Simulation summary

[PET-OMAD-S+D3(BJ) (machine-learned potential)] Si5C4Ge [I-4, tetragonal], +0.5% biaxial strain in the (001) plane: mean atomic volume = 12 Å³/atom
[HSEsol] MgHg2CoO4 [Cm, monoclinic], on the lattice of MgCd2CoO4: calculated energy gap = 0.0 eV
[PW91] TiWTa2 [C2/m, monoclinic], C2/m order with 44% unlike pairs: calculated energy gap = 0.0 eV
[DFT (r2SCAN)] Hf3CN2 [Fmmm, orthorhombic]: density of electronic states g(E) within roughly 0.4 eV on either side of the Fermi level = 0.212 states/eV per atom
[PET-OMat-S (machine-learned potential)] CaRh2 [Fd-3m, cubic], at 7.5 GPa: minimum optical phonon frequency ω_min at the Γ point (imaginary modes negative) = 76.58 cm-1
[r²SCAN+D3(BJ)] TeI2 [P42/mnm]: electron effective mass m* = 0.56 mₑ
[DFT (LDA)] In4C2Ge [R3m, rhombohedral]: mean atomic volume = 20 Å³/atom
[WC] InSe (indium monoselenide) [F-43m, cubic]: density of electronic states g(E) within roughly 0.2 eV on either side of the Fermi level = 0.593 states/eV per atom, mean Fermi speed = 4.810 10⁵ m/s
[PET-OMat-S (machine-learned potential)] Ti2AgCu [P4mm]: mean atomic volume = 16 Å³/atom
[DFT (PBE)] CaZnZr2O6 [P4/mmm] (remark: doubtful): density of electronic states g(E) within roughly 0.2 eV on either side of the Fermi level = 0.117 states/eV per atom
[DFT (PBEsol)] half-Heusler HfPtGe: mean atomic volume = 19 Å³/atom
[PET-MAD-S 1.6 (machine-learned potential)] simple cubic bismuth: mean atomic volume = 34 Å³/atom; vs lab value: Bi (R-3m): volume = 35.07 Å³/atom (78 K, diffraction)
[revPBE+D3(BJ)] In3AsSb2 [Imm2, orthorhombic]: enthalpy of formation = 0.0 eV/atom
[DFT (PBE)] H2InTiO4 [Pm, monoclinic]: average nearest-neighbor distance at the 6-coordinate Ti site = 2.096 Å
[DFT (PBE)] Li2TiWO6 [R3, rhombohedral], +2.4% uniaxial strain along [0001]: unit cell dimension a = 5.084 Å, lattice constant c = 14.04 Å, D_calc = 5.415 g/cm³, average distance from each atom to its closest neighbor = 1.888 Å, distance from oxygen to the closest atom in its first coordination shell = 1.838 Å, maximum first-shell bond length around oxygen = 2.268 Å
[PW91] KMgAs [P4/nmm, tetragonal], -3% biaxial strain in the (100) plane (remark: without LO-TO splitting): maximum zone-center phonon frequency (no LO-TO splitting) = 312 cm-1
[DFT (r2SCAN)] CsCl-type RuTa: D_calc = 14.85 g/cm³, average distance from each atom to its closest neighbor = 2.736 Å, unit cell dimension a = 3.160 Å, average nearest-neighbor distance at the 8-coordinate Ta site = 2.736 Å; vs lab value: a = 3.187 Å (diffraction); RuTa (L1_0, P4/mmm): density = 14.83 g/cm³
[DFT (PBEsol)] SrRuO3 [Pnma]: density of electronic states g(E) within roughly 0.4 eV on either side of the Fermi level = 0.496 states/eV per atom, DOS spin polarization near EF = -26.58 %, highest spin magnetic moment among all atomic sites = 1.024 μB; vs lab value: ordered moment = 1.4 μB (for Ru, neutron powder diffraction)
[DFT (PBE)] CuSnO2 [P4/nmm, tetragonal]: calculated energy gap = 0.0 eV
[DFT (PBEsol)] NaCuSe [P4/nmm, tetragonal], -2.4% uniaxial strain along [110] (remark: without LO-TO splitting): maximum zone-center phonon frequency (no LO-TO splitting) = 210 cm-1
[hybrid DFT (HSE06)] spinel zinc thioaluminate: calculated minimum direct energy gap = 3.458 eV
[HSE06@PBE] MgCdZn2S4 [P3m1, trigonal], +1% biaxial strain in the (0001) plane: calculated energy gap = 2.9 eV
[hybrid DFT (HSE06)] ScInAl2N4 [P3m1, trigonal], -1.5% biaxial strain in the (11-20) plane: calculated minimum direct energy gap = 2.765 eV
[DFT (LDA)] Ti2CN [P4/mmm, tetragonal], at 8 GPa: calculated energy gap = 0.0 eV